1. L21-TiNi2Al: GGA-PBEsol bulk modulus B0 180 GPa
2. MoVS4, nanosheet, keeping the HfVS4 lattice: r²SCAN D(E) averaged from about 0.2 eV below to about 0.2 eV above EF 0.514 states/eV per atom, spin polarization ratio near the Fermi energy 93.16 %, largest local spin magnetic moment μ_spin 1.399 μB
3. PtNi3Al4 (P4/mmm, no. 123), (001) biaxial strain, ε∥ = +2.4%, ε⊥ = 0: r²SCAN (remark: doubtful: it includes the strain energy of another functional's geometry) strain energy per atom 34.00 meV per atom
4. W2MoO9 (Cmmm, no. 65), -1% strain applied along the [100] axis: GGA-PBE a 7.385 angstrom, unit cell dimension b 12.92 angstrom, c lattice constant 3.831 angstrom, calculated density 5.521 g cm⁻³, mean nearest-neighbour distance 1.910 angstrom, min. Mo–1NN distance 1.910 angstrom
5. CuAu-ordered GaAlAs2 (P-4m2): PBE0 theoretical E_gap 2.53 eV
6. ordered BaZr0.5Ti0.5O3 (P4/mmm, no. 123), -1.2% strain applied along the [110] axis: GGA-PBE strain energy per atom 1.622 meV per atom, uniaxial stress (tension positive) -2.970 GPa
7. indium(III) phosphide (P4/mmm, no. 123): PBEsol+D3(BJ) volume per atom 20.1 Å3/atom; vs experiment: InP (F-43m): volume = 25.03 Å³/atom (diffraction)
8. ordered GeSe0.5Te0.5, nanosheet, strained +2% along both in-plane axes: DFT-LDA electron affinity 3.98 eV